When cuprite Cu2O (external pressure of 4 GPa) is calculated with DFT-HSE06, the calculated direct gap E_g,dir is 2.144 eV. When Cu2O (cubic cuprite, Pn-3m) at ambient pressure is measured, the band gap is 2.17 eV (4 K, optical spectroscopy). When hexagonal Na3Bi in #194 is calculated with PET-OMat-S (machine-learned potential), the lowest q = 0 optical phonon frequency ν_opt (minus sign if imaginary) is 30.34 1/cm. When Cd2TeS in #123 is calculated with MS2, the Fermi-surface average of v_F is 5.398 10⁵ m/s. We ran revTPSS on AgGaOSe in #160 and found that its DOS within ~0.2 eV of E_F is 0.225 states/eV per atom. We ran DFT-PBEsol on HfTiSi2 in #65 (remark: doubtful: it includes the strain energy of another functional's geometry) and found that its ΔE_f is -0.56 eV per atom. When Tb2PrNi3 in #62 is calculated with DFT-PBE, the V/N is 20.8 Å³ per atom. When GeSi2N4 in #160 ((11-20) in-plane biaxial strain of +3.6%) is calculated with SevenNet-0 (machine-learned potential), the V/N is 9.6 Å³ per atom. When La3YO6 in #8 is calculated with DFT-PBE, the ΔE_f is -3.45 eV per atom. When GeHfO4 in #186 is calculated with DFT-PBEsol, the ΔE_f is -2.44 eV per atom. We ran PET-OMAD-S (machine-learned potential) on InScNAs in #156 and found that its lowest q = 0 optical phonon frequency ν_opt (minus sign if imaginary) is 70.54 1/cm. We ran PBE+D3(BJ) on TiMoS2Se2 in P3m1 (on the lattice of WMoS2Se2) and found that its DOS within ~0.4 eV of E_F is 0.311 states/eV per atom. When ZrNiAuIn in #99 is calculated with DFT (LDA), the DOS within ~0.2 eV of E_F is 0.444 states/eV per atom and the Fermi-surface average of v_F is 5.386 10⁵ m/s.